AlB2-type ScB2
functional: r²SCAN
basal-plane ρ_e-ph at 300 K: 8.459 μΩ·cm
phonon-limited electrical resistivity ρ_c at 300 K: 9.400 μΩ·cm
e-ph coupling constant: 0.319
mean free path l_e of conduction electrons at 300 K: 13.46 nm
observed: resistivity 15 μΩ cm (295 K), resistivity 55 μΩ cm (293 K, approximate, read from a figure)

fcc Al, under biaxial strain of +0.8% in the (111) plane
functional: GGA-PBEsol
basal-plane ρ_e-ph at 300 K: 2.398 μΩ·cm
phonon-limited electrical resistivity ρ_c at 300 K: 2.488 μΩ·cm
e-ph coupling constant: 0.422
mean free path l_e of conduction electrons at 300 K: 22.13 nm
observed: unstrained Al (Fm-3m): resistivity 2.6 μΩ cm (293 K), resistivity 2.65 μΩ cm (293 K), electron–phonon coupling constant 0.4 (approximate)